Computed values

| compound | space group | system | experiment | method | remark | result |
|---|---|---|---|---|---|---|
| BiNbO4 | Cmc21 | - | BiNbO4 (phase not stated): band gap = 3.5 eV | M06 | - | calculated band gap 4.43 eV |
| GaAgS$_{2}$ | P3m1, No. 156 | - | GaAgS2 (chalcopyrite, I-42d): band gap = 2.76 eV | LDA | - | calculated band gap 0.66 eV |
| TiNb2 | Cmcm | - | - | BLYP | doubtful: it includes the strain energy of another functional's geometry | energy of formation 0.04 eV/atom |
| GaAlCu$_{2}$O$_{4}$ | P2/m, No. 10 | SL with (m, n) = (1, 1) | - | GGA-PBEsol | - | energy of formation -1.74 eV/atom |
| BiInTeSe | P3m1, No. 156 | SL with (m, n) = (3, 3) | - | PET-OMAD-S+D3(BJ) (machine-learned potential) | - | bulk modulus 45 GPa |
| GaLaTeSe | Pm, No. 6 | SL with (m, n) = (2, 2) | - | GGA-PBEsol | - | energy of formation -1.22 eV/atom |
| ZrTiTe4 | C2/m | - | - | r²SCAN+D3(BJ) | - | lattice constant a 14.85 Å; lattice constant b 3.880 Å; lattice constant c 6.743 Å; density 6.214 g/cm³; mean distance to the nearest neighbour 2.808 Å; β of the conventional cell 116.7 ° |
| In$_{4}$Ir | Fmmm, No. 69 | - | - | HSEsol | - | calculated band gap 0.00 eV |
| AuSc | Pmma, No. 51 | - | AuSc (Pm-3m): volume = 19.14 Å³/atom (diffraction) | GGA-PBEsol | - | volume 18.9 Å³/atom |
| Ag$_{2}$BaSbAs | I4mm, No. 107 | SL with (m, n) = (1, 1) | - | WC | doubtful: it includes the strain energy of another functional's geometry | energy of formation -0.48 eV/atom |
| Ni$_{2}$PdMoGe$_{2}$ | P4mm, No. 99 | - | - | GGA-PBEsol | doubtful: the average over energy may be far from the value at the Fermi level itself, and can even change the other way | density of states within about 0.4 eV of the Fermi level 0.783 states/eV per atom |
| Rh$_{2}$CaSrO$_{2}$ | Pmmm, No. 47 | SL with (m, n) = (2, 2) | - | optB88-vdW | - | density of states within about 0.4 eV of the Fermi level 0.668 states/eV per atom |
| ordered GaTe$_{0.5}$Se$_{0.5}$ | - | freestanding sheet, double layer, interlayer rotation 180°, Se at the Ga top site | - | PBEsol+D3(BJ) | - | binding energy of the two layers 0.480 J/m² |
| CrHfN2 | I41/amd | - | - | HSEsol | - | net moment 0.71 μB/atom |
| CrSCl | - | freestanding sheet | - | HSE | - | calculated band gap 3.29 eV |
| NbSe | P$\bar{6}$m2, No. 187 | - | - | LDA | - | volume 16.9 Å³/atom |